* GeSi5 (#6): GFN1-xTB (tight binding) (remark: doubtful: the gap is so narrow that the bands may be inverted) hole mass (harmonic mean over directions) 0.284 m_e
* baddeleyite-type TiO2 (#14): DFT (PBEsol) calculated smallest direct gap 2.330 eV [expt.: TiO2 (anatase, I41/amd): smallest direct gap 3.98 eV (experiment quoted from earlier work)]
* orthorhombic HgO: GW (G0W0@PBE) calculated band gap 2.1 eV [expt.: band gap 1.9 eV (montroydite)]
* Sn2SSe, sheet: RPBE formation energy -0.4 eV per atom
* ZrMg2SiO6 (#25): PW91 calculated band gap 2.5 eV
* cubic SrHfO3 (Pm-3m), at 12 GPa: r2SCAN meta-GGA Poisson's ratio (Hill average) 0.270, longitudinal speed of sound in a polycrystal 7.048 km/s, transverse speed of sound in a polycrystal 3.959 km/s, elastic Debye temperature 557.0 K [expt.: SrHfO3 (orthorhombic perovskite, Pnma) at ambient pressure: longitudinal speed of sound 6118 m/s (ceramic, 298 K, 91% dense, ultrasonic pulse-echo), transverse speed of sound 3531 m/s (ceramic, 298 K, 91% dense, ultrasonic pulse-echo), Debye temperature 490 K (ceramic, from elastic constants, 91% dense, ultrasonic pulse-echo)]
* Mn2InAsO6 (Cmcm): r2SCAN meta-GGA net magnetic moment 0.0 μB per atom
* Co2DyAsP (#63): DFT (PBE) formation energy -0.7 eV per atom
* bct Sn (#139): r2SCAN meta-GGA bulk modulus 51 GPa [expt.: bulk modulus 56.65 GPa (body-centered tetragonal, high-pressure phase, extrapolated to zero pressure, diamond anvil XRD)]
* Sn3BrI5 (#156): HSE06@PBE calculated band gap 2.2 eV
* Co5RhW2 (#38), (100) in-plane biaxial strain of +1%: DFT (PBEsol) longest distance from W to its first shell of neighbours 2.678 Å, strain normal to the (100) plane -0.636 %
* SnGeSb4Te8 (#166): r2SCAN meta-GGA calculated band gap 0.4 eV
* V2TiHfO8 (#8), (010) in-plane biaxial strain of -1.2%: DFT (PBEsol) density of states within about 0.4 eV of the Fermi level 0.286 states/eV per atom, spin polarisation near the Fermi level 87.65 %, largest spin moment on one atom 0.760 μB, energy relative to the unstrained cell 3.692 meV/atom, mean in-plane stress, positive in tension -4.186 GPa
* ZrPbN2 (#156): PBE+D3(BJ) density 6.929 g/cm³, mean distance to the nearest neighbour 2.133 Å, lattice constant a 3.519 Å, lattice constant c 7.295 Å, mean distance from the Zr site to its 4 nearest neighbours 2.079 Å
* CsBrF (#139), (001) in-plane biaxial strain of -0.75%: DFT (PBE) volume 30 Å³ per atom
* 51R-SiC, (0001) in-plane biaxial strain of +1.5%: r2SCAN meta-GGA lattice constant a 3.124 Å, lattice constant c 128.1 Å, density 3.138 g/cm³, mean distance to the nearest neighbour 1.892 Å, shortest distance from C to its first shell of neighbours 1.890 Å, longest distance from C to its first shell of neighbours 1.908 Å [expt.: unstrained SiC (51R(1), R3m): a = 3.073 Å; unstrained SiC (51R, R3m): density 3.218 g/cm³ (300 K)]
* SnGeN2 (I-42d): PET-OMat-S (machine-learned potential) (remark: without LO-TO splitting) highest zone-center phonon frequency 736 cm⁻¹
* Co3Pt3Fe2 (#99): SevenNet-l3i5 (machine-learned potential) elastic constant C44 101.5 GPa, Poisson's ratio (Hill average) 0.344, longitudinal speed of sound in a polycrystal 4.772 km/s, transverse speed of sound in a polycrystal 2.325 km/s, elastic Debye temperature 332.8 K
* Ga2AlP3 (#156), fixed AlGa2As3 cell: MACE-MPA-0 (machine-learned potential) bulk modulus 48 GPa
* Ti3HfSi8 (#38): DFT (PBEsol) (remark: doubtful: it includes the strain energy of another functional's geometry) formation energy -0.6 eV per atom
* SnTiPb2O6 (#225): DFT (PBE) (remark: doubtful: the cell is unstable against strain in DFT) longitudinal speed of sound in a polycrystal 4.938 km/s, transverse speed of sound in a polycrystal 2.058 km/s, elastic Debye temperature 292.8 K
* C3Si3N8 (#166): PET-MAD-S 1.6+D3(BJ) (machine-learned potential) lowest optical phonon at the zone centre (negative if imaginary) -532.6 cm⁻¹
* MoCrN2 (#187), fixed TiMoN2 cell: DFT-LDA net magnetic moment 0.3 μB per atom
* Ag2GeO3 (#59): r2SCAN meta-GGA (remark: without LO-TO splitting) highest zone-center phonon frequency 849 cm⁻¹